With DFT-r2SCAN, we obtain for H1 O2 Sr1 V1 (P4/mmm, no. 123) an average volume per atom of 11.3 A^3/atom.
With DFT-r2SCAN, we obtain for BaTh2Pd3P3 (P-6m2) an average volume per atom of 21.7 A^3/atom.
Calculations on As2 La3 N3 O8 (P1, no. 1) with r2SCAN+rVV10 yield a formation energy per atom of -2.21 eV/atom.
With r2SCAN+U, we obtain for Mn1 Ni1 O6 Tl2 (R3, no. 146) a smallest separation ΔE$_{min}$ to the next band for near-edge hole states of 0.00 eV, a hole effective mass in the lightest direction of 1.54 m_0, a hole effective mass in the heaviest direction of 1.62 m_0 and an energy separation to the next band at the valence band maximum of 0.32 eV.
Calculations on LiCl (P63mc) with DFT-HSE06 yield a theoretical direct band gap of 7.35 eV. In experiments on LiCl (NaCl structure, Fm-3m), the band gap is 9.4 eV.
With DFT-r2SCAN, we obtain for Al3 Li1 Sc1 Zr1 (R$\bar{3}$m, no. 166) (remark: the magnetic order is undecided) a maximum magnetic moment on an individual atom of 0.45 μB, a saturation magnetisation μ_0M_s of 0.15 T, an absolute value of the spin polarization at E$_F$ of 15 % and a ferromagnetic stabilization energy relative to the lowest competing magnetic order of 3 meV per magnetic atom.
Calculations on β-beryllium with time-dependent LDA yield a main EELS peak energy (TDDFT) of 18.8 eV.
Calculations on ordered Sr$_{0.75}$Ca$_{0.25}$ (Pm$\bar{3}$m, no. 221) with DFT-PBEsol yield a mass density of 2.57 g cm⁻³ and a DOS at the Fermi level of 1.32 per eV per atom.
Calculations on H1 Si5 Th3 (P$\bar{6}$2m, no. 189) with DFT-r2SCAN yield a formation energy per atom of -0.65 eV/atom.
With DFT-r2SCAN, we obtain for Ge1 Hg2 Li2 Te5 (P1, no. 1) an average volume per atom of 32.3 A^3/atom.
With r2SCAN+rVV10, we obtain for KScCl4 (Cmcm) a formation energy per atom of -2.43 eV/atom.
Calculations on KCeNi2As2 (P-3m1) with DFT-PBE yield a theoretical electronic band gap of 0.00 eV.
With DFT-r2SCAN, we obtain for NaSbS$_2$ (sodium antimony disulfide) (R$\bar{3}$m, no. 166) a hole effective mass in the heaviest direction of 2.07 m_0, a m*$_{DOS}$,h of 6.18 m_0, an energy separation to the next band at the valence band maximum of 1.52 eV and a smallest separation ΔE$_{min}$ to the next band for near-edge hole states of 1.32 eV.
Calculations on Nd3 O7 Ta1 (C222$_1$, no. 20) with DFT-r2SCAN yield an average volume per atom of 14.7 A^3/atom. In experiments on Nd3 O7 Ta1 (C2221), the volume is 14.38 Å³/atom (298 K, diffraction).
With DFT-r2SCAN, we obtain for Ca3 P3 Pd2 Pt1 (P$\bar{6}$2m, no. 189) (wavelength: 865, thickness: 10) a colour coordinate b* of 7, a CIELAB chroma C*$_{ab}$ of 7, a solar absorptivity of a planar surface of 47 %, a T$_{vis}$ (daylight, 10 nm thick film) of 56 %, a width of the spectral range with hyperbolic behavior of 0.36 eV and a difference in reflectivity between polarization directions at a wavelength of 865 nm of 57 points.
Calculations on ZrNCl (zirconium nitride chloride) (P4/nmm, no. 129) with r2SCAN+D4 with independent particles and r2SCAN+D4's gap yield an electronic contribution to the relative permittivity at the independent-particle level of 6.05 and a variation of the optical absorption onset with polarisation of 0.92 eV. Measurements on ZrNCl (R-3m) find an electronic permittivity of 5 (in the basal plane, optical reflectivity).